First-principles data

[LDA] ordered Ge0.125Si0.875 (Pmm2), applied [100]–[010] shear of +3% (remark: doubtful: the gap is so narrow that the bands may be inverted): hole mass (harmonic mean over directions) = 0.206 m_e
[r2SCAN] hematite (Fe2O3): volume = 10.1 Å³/atom; vs measured: volume 10.09 Å³/atom (diffraction)
[PBE] Mo6TaTi (P4/mmm), P = 6 GPa: density of states within about 0.2 eV of the Fermi level = 0.573 states/eV per atom
[revPBE] Ag2Co (P-3m1) (remark: not the ground state): density of states within about 0.2 eV of the Fermi level = 0.847 states/eV per atom, mean Fermi velocity = 3.894 10⁵ m/s, spin polarisation near the Fermi level = -67.48 %, largest spin moment on one atom = 1.764 μB